Crystal	Space group	System	Theory	Calculated E_gap [eV]	experiment
monoclinic In3GaAl2N6	Cm	-	DD-RSH-CAM	2.06	-
triclinic Au4Ag3CdIn	P1	-	HSEsol	0.00	-
monoclinic NaSbS2	C2/m	-	GLLB-SC	0.98	NaSbS2 (C2/c): optical gap = 1.73 eV (at room temperature, by diffuse reflectance, on a powder)
HfZnGa	P63/mmc	on the lattice of TiZnGa	LDA	0.00	-
trigonal BaSi2	P-3m1	+0.8% uniaxial strain along [11-20]	vdW-DF-C09	0.00	unstrained BaSi2 (orthorhombic): band gap = 1.3 eV (polycrystal, resistivity vs temperature)
triclinic C6H16Al2Cl4N2	P-1	at 0.5 GPa	r2SCAN+D3(BJ)	6.14	-
orthorhombic YBO2Se	Cmc2_1	+2.4% uniaxial strain along [010]	B1WC	3.44	unstrained YBO2Se (Cmc21): band gap = 3.45 eV (optical)
rhombohedral AlBN2	R3m	on the lattice of GaBN2	TASK	4.33	-